Computed values

formula	space group	case	functional	remark	volume per atom [Å3/atom]	measured
triclinic C16H10ZnN4O2	No. 2	pressure: 4 GPa	r²SCAN+D3(BJ)	-	8.4	-
orthorhombic MnPt2Zr	No. 47	(001)-plane biaxial strain: -1%	PET-OMat-S (machine-learned potential)	not the ground state	15.8	-
MnFeCo3Ni3	P4mm	+3.6% biaxial strain in the (001) plane	PET-OMat-S (machine-learned potential)	-	11.4	-
tetragonal CdGeSe4Zn	No. 82	(001)-plane biaxial strain: -3%	HSE	-	25.2	-
Tl2Cu2ZrSe4	C2/m	-	GGA-PBEsol	-	22.5	-
tetragonal Mg5SeTe4	No. 82	-	PBEsol+D3	-	31.5	-
tetragonal B7NP6	No. 119	-	GGA-PBEsol	-	10.7	-
3R-Se2Ta	-	pressure: 8 GPa	rev-vdW-DF2	-	19.6	Se2Ta (P63/mmc) at ambient pressure: volume = 21.75 Å³/atom (diffraction)
monoclinic BaLaNiO6Sb	No. 8	pressure: 2 GPa	PET-OMat-S (machine-learned potential)	-	13.3	-
monoclinic NiSc5	No. 12	pressure: 4 GPa	r²SCAN	-	20.6	-
monoclinic Lu2OS2	No. 14	pressure: 10 GPa	r²SCAN	-	16.8	-
B2 CoFe	Pm-3m	-	GGA-PBEsol	-	11.1	volume = 11.66 Å³/atom (diffraction)
orthorhombic AgCaLaSSe2	No. 63	-	WC	-	24.1	-
tetragonal NbNiPt2	No. 139	-	HSE	-	14.4	-
trigonal Fe2O6Sr	No. 162	-	GGA-PBEsol	not the ground state	12.4	-
cubic double perovskite O6Sr2WZn	-	-	r²SCAN	-	12.6	volume = 12.59 Å³/atom (diffraction)
BaFeRhO6	P312	-	r²SCAN-L	doubtful	14.1	-
tetragonal GaP3Ta8	No. 89	-	GAM	-	15.1	-
hexagonal Br3CsTa	No. 194	-	GGA-PBEsol	-	30.4	-
Sc2C	P-3m1	-	HSEsol	-	17.6	-
WSe2	P-6m2	at 2 GPa	GFN1-xTB (tight binding)	-	18.8	WSe2 (P63/mmc) at ambient pressure: volume = 20.26 Å³/atom (diffraction)
triclinic AsB4Ga2In2P7	No. 1	P1 ordered phase, 26% dissimilar pairs	PET-OMat-S (machine-learned potential)	-	17.1	-
tetragonal Be2Hg2MgS5	No. 119	-	GGA-PBEsol	-	19.8	-
rhombohedral Cl3IrTe6	No. 167	-	r²SCAN+rVV10	-	29.2	-
GeIn4STe6	P-3m1	-	rev-vdW-DF2	-	29.5	-
Ni2In3	P-3m1	+1.5% uniaxial strain along [11-20]	SevenNet-0 (machine-learned potential)	-	18.2	unstrained Ni2In3 (P-3m1): volume = 17.65 Å³/atom (diffraction)
CsAuF4	P4/mmm	-	SevenNet-0 (machine-learned potential)	-	21.3	-
rhombohedral CKN	No. 160	pressure: 5 GPa	MACE-MPA-0+D3(BJ) (machine-learned potential)	-	16.4	-
tetragonal B3In2N3P2	No. 119	-	rSCAN	-	13.1	-
monoclinic C2H2N6O4	No. 14	pressure: 1.5 GPa	r²SCAN+D4	-	10.1	C2H2N6O4 (P21/c) at ambient pressure: volume = 11.47 Å³/atom (293 K, diffraction)
tetragonal Ag2Al4IrPt	No. 99	uniaxially strained by +3% along [100]	MACE-MPA-0 (machine-learned potential)	-	15.4	-
cubic IrMn7	No. 225	uniaxially strained by +0.5% along [001]	r²SCAN	doubtful	15.1	-